DFT-PBEsol run on rutile GeO2 (P42/mnm), (100) surface, 6.6 Å film finished: calculated minimum direct band gap = 2.410 eV; vs lab value: bulk GeO2 (rutile, P42/mnm): band gap = 4.6 eV (single crystal, spectroscopic ellipsometry)
DFT-PBE run on AgInTe2 (R3m), (11-20) surface, 9.3 Å film finished: specific surface energy = 0.17 J/m2
DFT-PBEsol run on Be3ZnO4 (Amm2), (110) surface, 6.4 Å film finished: EA = 3.59 eV
rev-vdW-DF2 run on orthorhombic PdS₂, freestanding sheet, 2 layers finished: energy of cleavage = 0.42 J/m2
PET-MAD-S 1.6 (machine-learned potential) run on monoclinic ordered Ga₀.₂₅Al₀.₇₅P₀.₂₅Sb₀.₇₅ (Cm), (010)-oriented surface, 6.3 Å film finished: specific surface energy = 0.67 J/m2
DFT-PBE run on rhombohedral Ga₂NP (R3m), point defect S_{P}, 1 in 7 finished: density of states within about 0.4 eV of the Fermi energy = 0.080 states/eV per atom
DFT (LDA) run on orthorhombic vanadium cobalt silicide VCoSi (Pnma) finished: density of states within about 0.4 eV of the Fermi energy = 0.810 states/eV per atom
DFT (LDA) run on orthorhombic ordered Sn₀.₁₂₅Ge₀.₈₇₅ (Pmm2), point defect Sb_{Sn}, 1 in 4 finished: unit cell dimension a = 4.065 Å, b = 13.25 Å, unit cell dimension c = 7.060 Å, mean dopant–neighbour distance over the 4 closest atoms = 2.628 Å, volume change per atom = 0.609 %
DFT-PBE run on NaCl-type ScP, (001)-oriented surface, 13.3 Å film finished: electron work function = 4.40 eV
DFT-PBEsol run on TiSe (P63/mmc), (10-10) surface, 11.6 Å film finished: electron work function = 3.95 eV
DFT-PBE run on trigonal platinum arsenide PtAs₂ (P3̄m1), (101̄1)-oriented surface, 10.5 Å film finished: ⟨dNN⟩ = 2.498 Å, film thickness measured between the outermost atomic centers = 7.980 Å, shortest interatomic distance = 2.462 Å
HSE06@PBE run on ordered In₀.₅Al₀.₅Se, freestanding sheet (remark: doubtful) finished: EA = 3.65 eV
DFT-PBEsol run on thortveitite-type Mg2As2O7 (C2/m), (110) surface, 10.2 Å film finished: EA = 4.39 eV
DFT (LDA) run on hexagonal intermetallic Mg₂Sc (P6₃/mmc), point defect Al_{Mg}, 6.25% Al finished: density of states within about 0.4 eV of the Fermi energy = 0.979 states/eV per atom
DFT-PBE run on trigonal Al₂Hf₄CN (P3̄m1), (112̄0)-oriented surface, 8.0 Å film (remark: doubtful: it includes the strain energy of another functional's geometry) finished: specific surface energy = 2.22 J/m2
LAK run on rhombohedral scandium copper selenide ScCu₃Se₃ (R3̄) finished: calculated maximum bandgap in the neighbourhood of the Fermi energy = 1.107 eV, calculated HOMO-LUMO energy gap ΔEHL = 1.107 eV
DFT-PBEsol run on trigonal ordered In₀.₅Ga₀.₅N (P3m1), (112̄0)-oriented surface, 6.7 Å film finished: calculated minimum direct band gap = 0.966 eV; vs lab value: In0.5Ga0.5N (alloy, wurtzite, P63mc): band gap = 1.75 eV (film, 295 K, optical absorption)
HSE06@PBE run on orthorhombic calcium zinc oxide CaZn₃O₄ (Amm2) finished: calculated band gap = 2.89 eV
r2SCAN+rVV10 run on rhombohedral yttrium chloride YCl (R3̄m), freestanding sheet, 1 layer finished: electron work function = 4.67 eV
DFT-PBE run on trigonal silver lead oxide Ag₅Pb₂O₆ (P3̄1m), neutral point defect Ag_{Pb}, 26-atom cell finished: avg. 1NN radial relaxation around the defect (+ outward, − inward) = 0.028 Å, max. displacement of host atoms = 0.366 Å
PBE0@PBE run on trigonal AlBN₂ (P3m1), (112̄0)-oriented surface, 7.2 Å film finished: calculated band gap = 4.37 eV
DFT (LDA) run on trigonal ordered InSe₀.₅S₀.₅ (P3̄m1) finished: orientationally averaged effective hole mass (harmonic average) = 0.112 m0
RPBE run on tetragonal intermetallic Ga₂Ta₃ (P4/mbm), (100)-oriented surface, 3.4 Å film (remark: doubtful: it includes the strain energy of another functional's geometry) finished: specific surface energy = 2.26 J/m2
HSE06@PBE run on BaCl2, (110) film, about 10 Å thick, with Pb for the outermost Ba finished: IP = 7.80 eV